First-principles data

Formula, Space group, Case, Functional, Result, experiment
monoclinic BeCdHg₄Zn₂Te₈, "Cm, No. 8", under 4 GPa, DFT (r2SCAN), lattice parameter a 29.90 Å; b-axis length 4.330 Å; length of lattice vector c 7.546 Å; density ρ 7.291 g cm⁻³; mean nearest-neighbour distance 2.628 Å; shortest Te nearest-neighbour distance 2.412 Å, -
triclinic C₁₄H₁₆Cl₂N₂O₆, "P1̄, No. 2", -, r2SCAN+D3(BJ), lattice parameter a 4.941 Å; length of lattice vector c 11.75 Å; density ρ 1.673 g cm⁻³; mean nearest-neighbour distance 1.161 Å; shortest H nearest-neighbour distance 1.019 Å; first-shell H bond distance (max.) 1.093 Å, "a = 4.966, b = 7.477, c = 11.845 Å (single crystal, 180 K, single-crystal X-ray diffraction, on the paper's own axes)"
rhombohedral ordered Zn₀.₅Cd₀.₅Se, "R3m, No. 160", -, DFT (PBEsol), lattice parameter a 4.133 Å; length of lattice vector c 40.94 Å; density ρ 5.523 g cm⁻³; mean nearest-neighbour distance 2.506 Å, -
hexagonal Hf₆SnBi₂, "P6̄2m, No. 189", -3% uniaxial deformation along [0001], DFT (r2SCAN), lattice parameter a 7.723 Å; length of lattice vector c 3.923 Å; density ρ 13.17 g cm⁻³; mean nearest-neighbour distance 2.907 Å; shortest Bi nearest-neighbour distance 2.930 Å; first-shell Bi bond distance (max.) 3.074 Å, -
Zr3Co4Si4, Immm, -2.4% biaxial strain in the (001) plane, DFT (r2SCAN), lattice parameter a 3.681 Å; b-axis length 6.272 Å; length of lattice vector c 12.85 Å; density ρ 6.961 g cm⁻³; mean nearest-neighbour distance 2.406 Å; shortest Si nearest-neighbour distance 2.286 Å, -
rhombohedral Ta₅C₃P₂, "R3̄m, No. 166", +1.5% uniaxial deformation along [0001], DFT (r2SCAN), lattice parameter a 3.216 Å; length of lattice vector c 43.40 Å; density ρ 12.85 g cm⁻³; mean nearest-neighbour distance 2.293 Å; shortest P nearest-neighbour distance 2.551 Å; first-shell P bond distance (max.) 2.562 Å, -
monoclinic ordered Sc₂Ni₃Sn₀.₅Ge₁.₅, "Pm, No. 6", under 1.5 GPa, DFT (r2SCAN), lattice parameter a 7.279 Å; b-axis length 4.173 Å; length of lattice vector c 7.376 Å; density ρ 6.824 g cm⁻³; mean nearest-neighbour distance 2.526 Å; shortest Sc nearest-neighbour distance 2.466 Å, -
monoclinic ordered BeCl₁.₅I₀.₅, "Cm, No. 8", -, HSE06+D3, lattice parameter a 12.08 Å; b-axis length 5.370 Å; length of lattice vector c 5.731 Å; density ρ 2.477 g cm⁻³; mean nearest-neighbour distance 2.085 Å; β angle of the conventional unit cell 115.0 °, -
trigonal Pt₃Ir₂Co₅, "P3m1, No. 156", -, DFT (r2SCAN), lattice parameter a 2.676 Å; length of lattice vector c 21.30 Å; density ρ 15.89 g cm⁻³; mean nearest-neighbour distance 2.538 Å; shortest Ir nearest-neighbour distance 2.601 Å; first-shell Ir bond distance (max.) 2.832 Å, -
K5CuBi2, R-3m, -, hybrid DFT (HSE06), lattice parameter a 6.059 Å; length of lattice vector c 28.85 Å; density ρ 3.676 g cm⁻³; mean nearest-neighbour distance 3.242 Å, -
tetragonal Mo₄Cr, "I4/m, No. 87", -, DFT (r2SCAN), lattice parameter a 6.929 Å; length of lattice vector c 3.101 Å; density ρ 9.721 g cm⁻³; mean nearest-neighbour distance 2.661 Å, -
monoclinic gallium niobate, "C2/m, No. 12", -, hybrid DFT (HSE06), lattice parameter a 12.50 Å; b-axis length 3.779 Å; length of lattice vector c 6.611 Å; density ρ 5.063 g cm⁻³; mean nearest-neighbour distance 1.876 Å; β angle of the conventional unit cell 107.9 °, "a = 12.66, b = 3.792, c = 6.615 Å (diffraction, on the paper's own axes)"
β-Y₂NCl₃, -, -, DFT (r2SCAN), lattice parameter a 15.78 Å; b-axis length 3.826 Å; length of lattice vector c 10.53 Å; density ρ 3.605 g cm⁻³; mean nearest-neighbour distance 2.503 Å; β angle of the conventional unit cell 120.2 °, -
orthorhombic KCO₂H, "Cmcm, No. 63", -, hybrid DFT (HSE06), lattice parameter a 5.912 Å; b-axis length 6.866 Å; length of lattice vector c 7.048 Å; density ρ 1.953 g cm⁻³; mean nearest-neighbour distance 1.515 Å; shortest K nearest-neighbour distance 2.845 Å, -
hexagonal Cu₃Sn, "P6₃/mmc, No. 194", -, DFT (r2SCAN), lattice parameter a 5.543 Å; length of lattice vector c 4.241 Å; density ρ 9.104 g cm⁻³; mean nearest-neighbour distance 2.612 Å; shortest Cu nearest-neighbour distance 2.574 Å; first-shell Cu bond distance (max.) 2.969 Å, "Cu3Sn (orthorhombic Cu3Ti type, Pmmn): density = 8.9 g/cm³"
orthorhombic MnCo₂B₄, "Immm, No. 71", up-up-down-down spin configuration, DFT (PBEsol), lattice parameter a 2.899 Å; b-axis length 2.950 Å; length of lattice vector c 12.21 Å; density ρ 6.870 g cm⁻³; mean nearest-neighbour distance 1.886 Å, -
rhombohedral Zr₂AuGa₃, "R3̄m, No. 166", +2.4% equibiaxial strain in (112̄0), DFT (r2SCAN), lattice parameter a 5.371 Å; length of lattice vector c 13.22 Å; density ρ 9.061 g cm⁻³; mean nearest-neighbour distance 2.787 Å; shortest Zr nearest-neighbour distance 3.074 Å; first-shell Zr bond distance (max.) 3.349 Å, -
Mg2AgAu3Zn10, Cm, -, DFT (r2SCAN), lattice parameter a 10.40 Å; b-axis length 8.599 Å; length of lattice vector c 5.952 Å; density ρ 9.105 g cm⁻³; mean nearest-neighbour distance 2.639 Å; β angle of the conventional unit cell 106.2 °, -
orthorhombic InGaS₃, "Cmc2₁, No. 36", +1% uniaxial deformation along [001], r2SCAN+D3(BJ), lattice parameter a 3.754 Å; b-axis length 19.16 Å; length of lattice vector c 6.215 Å; density ρ 4.171 g cm⁻³; mean nearest-neighbour distance 2.331 Å; shortest In nearest-neighbour distance 2.546 Å, "InGaS3 (Cmc21): a = 3.811, b = 19.06, c = 6.194 Å (on the paper's own axes)"
Sr2Zn2As3, C2/m, -2.4% biaxial strain in the (001) plane, DFT (r2SCAN), lattice parameter a 15.89 Å; b-axis length 4.181 Å; length of lattice vector c 12.00 Å; density ρ 5.411 g cm⁻³; mean nearest-neighbour distance 2.678 Å; shortest Sr nearest-neighbour distance 3.037 Å, "Sr2Zn2As3 (C2/m): a = 16.212, b = 4.275, c = 11.955 Å (on the paper's own axes)"
monoclinic ordered Hf₀.₇₅Zr₀.₂₅PdGe, "Pm, No. 6", -1% equibiaxial strain in (001), DFT (r2SCAN), lattice parameter a 6.598 Å; b-axis length 3.900 Å; length of lattice vector c 7.764 Å; density ρ 11.16 g cm⁻³; mean nearest-neighbour distance 2.600 Å; shortest Hf nearest-neighbour distance 2.733 Å, -
orthorhombic AgCrF₅, "Immm, No. 71", alternating spin-up and spin-down (001) planes, DFT (PBEsol), lattice parameter a 3.790 Å; b-axis length 6.543 Å; length of lattice vector c 8.158 Å; density ρ 4.184 g cm⁻³; mean nearest-neighbour distance 1.893 Å, -
rhombohedral KScIn₂Br₆, "R3, No. 146", ordered R3 structure with 100% unlike-atom pairs, hybrid DFT (HSE06), lattice parameter a 8.009 Å; length of lattice vector c 20.15 Å; density ρ 3.530 g cm⁻³; mean nearest-neighbour distance 2.843 Å, -
monoclinic ordered Ba₀.₅Sr₂.₅Au₂Zn₂As₄, "C2/m, No. 12", under 2 GPa, DFT (r2SCAN), lattice parameter a 32.16 Å; b-axis length 4.385 Å; length of lattice vector c 7.590 Å; density ρ 7.101 g cm⁻³; mean nearest-neighbour distance 2.713 Å; shortest Au nearest-neighbour distance 2.506 Å, -